Computed values

r²SCAN predicts that PbFe2Ba3O9 (#164) (remark: not the ground state) has a volume of 13.3 Å³ per atom.
rev-vdW-DF2 gives AgRb2Sb (#63) a volume of 37.2 Å³ per atom.
r²SCAN predicts that Sc5InAlN7 (R3m) has a volume of 11.1 Å³ per atom.
BEEF-vdW gives Al4Zr5Y (#123) a volume of 20.8 Å³ per atom.
N12 predicts that CuAgGeS2Te (Cm) (-1.5% biaxial strain in the (010) plane) has a volume of 22.1 Å³ per atom.
r2SCAN+rVV10 gives ReSnS4 (#8) a volume of 20.4 Å³ per atom.
PBEsol gives Hf2MnIr (I4/mmm) a volume of 16.1 Å³ per atom.
PBEsol gives Al3Rh4W (#123) a volume of 13.4 Å³ per atom.
r2SCAN+SOC gives BiAlScLiO6 (#146) (uniaxial strain ∥ [1-100]: +3%) a volume of 11.1 Å³ per atom.
r²SCAN predicts that Ru2CO (R3m) has a volume of 10.6 Å³ per atom.
r²SCAN predicts that ordered ZnS0.75Te0.25 (#160) (uniaxial strain ∥ [0001]: -3%) has a volume of 21.3 Å³ per atom.
r²SCAN predicts that CoLuH6 (#166) has a volume of 7.0 Å³ per atom.
PBEsol predicts that In4P2AsSb (#82) has a volume of 28.2 Å³ per atom.
r²SCAN predicts that HgMgSi2P4 (#82) has a volume of 20.9 Å³ per atom.
PET-MAD-S 1.6 (machine-learned potential) predicts that Mg3STe2 (Imm2) has a volume of 29.5 Å³ per atom.
SevenNet-l3i5 (machine-learned potential) gives SnCd2SiAs4 (#82) a volume of 27.1 Å³ per atom.
PET-OMAD-S (machine-learned potential) gives chalcopyrite ZnSiN2 a volume of 10.2 Å³ per atom.
rev-vdW-DF2 predicts that h-BN (#194) has a volume of 8.9 Å³ per atom. In experiments on BN (P63/mmc), the volume is 9.04 Å³/atom (diffraction).
HSE06 gives CsGeSbI6 (#149) (external pressure of 2 GPa) a volume of 43.0 Å³ per atom.
HSE12 gives B20 BeAu a volume of 12.8 Å³ per atom. In the lab, BeAu (P213) shows a volume of 12.71 Å³/atom (diffraction).
MACE-MPA-0 (machine-learned potential) predicts that Al3In3Sb2As4 (#156) (under biaxial strain of -3% in the (11-20) plane) has a volume of 27.6 Å³ per atom.
PET-MAD-S 1.6 (machine-learned potential) gives Al2GaIn2Sb5 (#160) a volume of 31.5 Å³ per atom.
HISS gives CdRh2Ba (#166) a volume of 25.3 Å³ per atom.
PBEsol predicts that BaNi2P2 (I4/mmm) has a volume of 17.7 Å³ per atom.